formula; symmetry; system; method; bulk modulus K [GPa]; experimental value
Pt₂Pd₂GeSi₃; #6; -; MACE-MPA-0 (machine-learned potential); 156; -
Cs₄SeS₄; #215; -; PBEsol+D3(BJ); 20; -
scandium monoantimonide; #225; lattice parameters set to ScBi values; GGA-PBE; 49; unstrained ScSb (Fm-3m): bulk modulus = 58 GPa
Mg₄SnSiO₈; #216; -; GGA-PBE; 150; -
Li4Cl3Br; Cmmm; -; PET-OMAD-S (machine-learned potential); 34; -
WTeO₆; #123; -; r²SCAN; 236; -
MgAl₂CGe; #156; -; PET-OMAD-S (machine-learned potential); 89; -
L12 ScPt3; Pm-3m; -; MACE-MPA-0 (machine-learned potential); 193; -
InAlS3; R32; -; MACE-MPA-0 (machine-learned potential); 83; -
MoP; I41md; -; PET-OMat-S (machine-learned potential); 210; MoP (WC-type hexagonal, P-6m2): bulk modulus = 213 GPa (powder, 300 K, high-pressure synchrotron XRD)
Y₃GaO₆; #146; -; SevenNet-0 (machine-learned potential); 141; -
GeSi₇; #215; -; MACE-MPA-0 (machine-learned potential); 84; -
strontium cerium oxide; #156; -; PBEsol+U; 113; SrCeO3 (orthorhombic perovskite): bulk modulus = 110.1 GPa (second-order Birch-Murnaghan fit, high-pressure powder diffraction)
LiPdSn2; Fm-3m; -; GGA-PBEsol; 82; -
niobium monoarsenide; #109; -; MACE-MPA-0 (machine-learned potential); 177; bulk modulus = 179.6 GPa (tetragonal, powder, 300 K, high-pressure XRD)
TaVO₄; #14; -; PET-OMat-S (machine-learned potential); 205; -
Sc₃GaAlN₅; #8; -; GGA-PBEsol; 214; -
Ti; Fm-3m; -; GGA-PBE; 110; Ti (α, P63/mmc): bulk modulus = 108.4 GPa
In₈N₇As; #42; -; PET-OMat-S (machine-learned potential); 104; -
dyscrasite (Ag₃Sb); #25; -; r²SCAN; 81; -
rhombohedral germanium(II) telluride; -; -; DFT-LDA; 49; bulk modulus = 38.7 GPa (rhombohedral, ceramic, 300 K, derived from ultrasonic sound velocities)
rutile TiO2; P42/mnm; -; rigid-ion Morse (force field); 227; bulk modulus = 211.5 GPa (rutile, adiabatic)
InBiF₄; #65; -; GGA-PBEsol; 30; -
nickel; #225; -; GGA-PBEsol; 230; bulk modulus = 186 GPa (300 K)